DFT results

| compound | space group | system | method | cell volume per atom [Å³ per atom] | measured |
|---|---|---|---|---|---|
| H₄MgSr | Cmc2₁, orthorhombic | - | DFT-r2SCAN | 12.4 | - |
| C₂GaTa₃ | P6₃/mmc, hexagonal | - | DFT-r2SCAN | 13.1 | - |
| CSnTi₃ | Pm3̄m, cubic | - | DFT-r2SCAN | 15.2 | - |
| Li₃P₁₁ | Cm, monoclinic | - | r²SCAN+rVV10 | 20.4 | - |
| MnSn₄ | I4/mmm, tetragonal | spin polarization neglected | r²SCAN+rVV10 | 22.9 | - |
| barium pernitride | C2/c, monoclinic | spin polarization neglected | DFT-r2SCAN | 18.5 | BaN2 (C2/c): volume = 18.37 Å³/atom (295 K, diffraction) |
| MnO₆RbWY | P2₁, monoclinic | - | r²SCAN+U | 14.2 | - |
| cesium calcium phosphate | P2₁/m, monoclinic | - | DFT-r2SCAN | 17.2 | - |
| TaNiPt2 | I4/mmm | - | DFT-r2SCAN | 14.5 | - |
| Cu2SnS3 | Cc | - | r²SCAN+rVV10 | 19.7 | volume = 20.06 Å³/atom (293 K, diffraction) |
| Li₅S₈Zr₃ | R3̄m, rhombohedral | - | DFT-r2SCAN | 17.8 | - |
| CuC3N4H5S | P21/c | - | r²SCAN+rVV10 | 10.1 | volume = 10.54 Å³/atom (296 K, diffraction) |
| O₆P₄S₄ | I4̄c2, tetragonal | - | r²SCAN+D4 | 19.2 | volume = 19.88 Å³/atom (diffraction) |
| Cl₈Li₆Zn | Fm3̄m, cubic | - | DFT-r2SCAN | 17.9 | - |
| CuMg₉O₁₀ | C2/m, monoclinic | - | r²SCAN+U | 9.3 | - |
| Ca₃OZn | Pm3̄m, cubic | - | DFT-r2SCAN | 22.2 | - |
| LaNa₃O₃ | P3̄1m, trigonal | - | DFT-r2SCAN | 15.6 | - |
| O₂Ti₃ | R3̄c, rhombohedral | - | DFT-r2SCAN | 11.1 | - |
| Ba₂MnO₆Te | Fm3̄m, cubic | - | DFT-r2SCAN | 13.9 | volume = 13.84 Å³/atom (100 K, diffraction) |
| O₂RbSc | P6₃/mmc, hexagonal | - | DFT-r2SCAN | 14.6 | volume = 14.63 Å³/atom (diffraction) |
| Br₈Cs₂Sr₃ | C2/m, monoclinic | - | r²SCAN+rVV10 | 44.3 | - |
| AgSe₆Ti₃ | R3̄, rhombohedral | - | DFT-PBEsol | 20.9 | - |
| InTcZr₂ | Fm3̄m, cubic | - | DFT-r2SCAN | 19.8 | - |
| aluminum monosulfide | R3m, rhombohedral | - | DFT-r2SCAN | 22.7 | - |